First-principles data

## AgLi2P in #194, (0001) slab, 11.4-Å-thick slab
DFT-PBEsol results
surface formation energy: 0.49 J/m²

## AlAsO4 in I-4
MACE-MPA-0+D3(BJ) (machine-learned potential) results
volume: 16.6 Å³/atom
experiment: AlAsO4 (P3121): volume 13.61 Å³/atom (173 K, diffraction)

## PtNi7 in #225
LDA (VWN) results
near-Fermi-level density of states (DOS, window half-width ≈ 0.4 eV): 1.600 states/eV per atom
DOS spin polarization near E_F: -59.51 %
largest local spin magnetic moment μ_spin: 0.775 μ_B

## Au2ClBr in I41md, neutral Au-on-Cl antisite, under -2.4% of biaxial strain in the (001) plane, 32-atom cell, from the pure elements
DFT-PBE results
formation energy E_f: 1.73 eV

## fcc Co, (111) slab, 4.0-Å-thick slab
MEAM (force field) results
surface formation energy: 1.90 J/m²
experiment: Co (Fm-3m): mean surface energy 2.282 J/m² (high temperature, near melting point)

## LuLaS3 in #11, (100) slab, 13.7-Å-thick slab
PBE+D3(BJ) results
remark: doubtful: it includes the strain energy of another functional's geometry
surface formation energy: 0.89 J/m²

## Sr2CaF6 in P-3m1, (11-20) surface, 5.9 Å film
DFT-PBEsol results
remark: doubtful: it includes the strain energy of another functional's geometry
surface formation energy: 0.60 J/m²

## Sn2Ni3Sb2 in #12, with -1% equibiaxial strain parallel to (001) in the ordered crystal's frame
LAK results
near-Fermi-level density of states (DOS, window half-width ≈ 0.4 eV): 0.403 states/eV per atom

## Si clathrate VIII, Ga at a substitutional site (GaSi) (site 2 of 4), site fraction 1/46
PBE0 results
computed widest DOS gap near the Fermi level E_F: 1.400 eV
computed E_LUMO − E_HOMO: 0.926 eV
net spin magnetisation per cell: 1 μ_B
largest local spin magnetic moment μ_spin: 0.110 μ_B
experiment: undoped Si (diamond, Fd-3m): band gap 1.14 eV

## Ga3P3H2 in #160, two-dimensional (2D) nanosheet, layer number N = 1
DFT (LDA) results
remark: doubtful: it includes the strain energy of another functional's geometry
formation energy from the elements: -0.22 eV/atom

## ZrHf3Te4SSe3 in #8
MACE-MPA-0 (machine-learned potential) results
remark: doubtful: it includes the strain energy of another functional's geometry
formation energy referenced to the Cm phases of Hf3ZrS5Se3 and Hf3ZrTe5Se3: 16.24 meV/atom

## Ni4GeSi3 in #25
rSCAN results
near-Fermi-level density of states (DOS, window half-width ≈ 0.4 eV): 0.280 states/eV per atom